Computed values

Compound & Space group & System & Theory & Result & lab value \\
\hline
monoclinic Ga2S3 & Cc & - & r2SCANh & volume per atom 22 Å³ per atom & volume 21.34 Å³/atom (294 K, diffraction) \\
trigonal chromium zirconium oxide (Cr$_{2}$ZrO$_{8}$) & P-3m1, #164 & - & r2SCAN+rVV10 & volume per atom 14 Å³ per atom & - \\
rhombohedral Sc$_{2}$GeTe$_{4}$ & R-3m, #166 & - & HSE06 & calculated lowest direct bandgap 1.55 eV; calculated SOC-corrected band gap 1.15 eV & - \\
hexagonal calcium mercury nitride (Ca$_{2}$HgN) & P6$_{3}$/mmc, #194 & (0001) slab & r²SCAN & γ$_{surf}$ 0.6 J/m² & - \\